Task: estimate the PET-MAD-S 1.6 (machine-learned potential) result for Ga6P2AsSb3 (P3m1) (+3.6% uniaxial strain along [0001]) (remark: without LO-TO splitting).
Answer: highest optical phonon frequency at Γ 337 cm⁻¹

As measured, SiO2 (P3221) has a volume of 12.58 Å³/atom (298 K, diffraction).
Q: What does MACE-MPA-0+D3(BJ) (machine-learned potential) give for SiO$_2$ (P6$_3$22, #182)?
A: The atomic volume is 16 Å³/atom.

Q: What does rev-vdW-DF2 give for CuRb$_2$Cs$_3$Sb$_2$ (R-3m, #166) (under +3% shear between [0001] and [11-20])?
A: The strain energy per atom is 0.520 meV atom⁻¹ and the tangential stress is 0.130 GPa.

Task: estimate the LDA result for W$_2$B (I4/mcm, #140) (uniaxial strain ε = +4.5% along [100]).
Answer: N(E) within ~0.2 eV of E$_F$ 0.577 states/eV per atom, strain energy per atom 29.96 meV atom⁻¹ and uniaxial stress (tension positive) 17.13 GPa

Q: What does r2SCAN give for MgHgSn2P4 (I-4) (remark: without LO-TO splitting)?
A: The highest optical phonon frequency at Γ is 365 cm⁻¹.

Task: estimate the PBEsol result for Zn$_2$C$_3$ (C2/m, #12).
Answer: electron band mass 0.87 m₀

Task: estimate the HSE06 result for AlAg$_5$ (P4/mmm, #123) (under uniaxial strain of +1.5% in the [100] direction, other dimensions fixed).
Answer: N(E) within ~0.2 eV of E$_F$ 0.245 states/eV per atom, strain energy per atom 1.861 meV atom⁻¹ and uniaxial stress (tension positive) 2.283 GPa

Task: estimate the HSE06 result for Mn6AlGaN2 (Fm-3m).
Answer: net magnetization 2.4 μB per atom

Q: What does PET-MAD-S 1.6 (machine-learned potential) give for alpha′-Ag3In (Pm-3m) (+1.12% shear strain between [001] and [110]) (remark: without LO-TO splitting)?
A: The highest optical phonon frequency at Γ is 145 cm⁻¹.

Q: What does PBEsol give for Ga$_2$Pt$_3$NiCa$_4$ (Cm, #8)?
A: The B$_0$ is 84 GPa.

Q: What does PET-MAD-S 1.6 (machine-learned potential) give for Al$_3$Ti$_2$ (P4/m, #83) (remark: without LO-TO splitting)?
A: The highest optical phonon frequency at Γ is 338 cm⁻¹.

Q: What does r2SCAN+D3(BJ)-ATM+SOC give for CuAgAuPd (P4mm, #99)?
A: The ΔE$_f$ is -0.1 eV per atom.

Q: What does LAK give for Al$_2$Sc$_2$YN$_5$ (I4/mmm, #139) (remark: doubtful: it includes the strain energy of another functional's geometry)?
A: The ΔE$_f$ is -1.5 eV per atom.

Task: estimate the vdW-DF3-opt1 result for AlCaF$_6$ (Fm-3m, #225) (uniaxial strain ε = +0.75% along [111]).
Answer: atomic volume 16 Å³/atom

Task: estimate the PBEsol result for Cd$_7$S$_2$Se$_3$Te$_2$ (R3m, #160).
Answer: lowest optical phonon frequency at Γ (imaginary shown as negative) 17.48 cm⁻¹, orientation-averaged phonon thermal conductivity at 300 K 3.545 W/mK, lattice thermal conductivity perpendicular to the c axis at 300 K 3.743 W/mK, lattice thermal conductivity in the c direction at 300 K 3.147 W/mK and directionally averaged lattice thermal conductivity at 300 K without isotope scattering 3.598 W/mK

Task: estimate the PBEsol result for Sc2MoSi5 (I4mm).
Answer: atomic volume 15 Å³/atom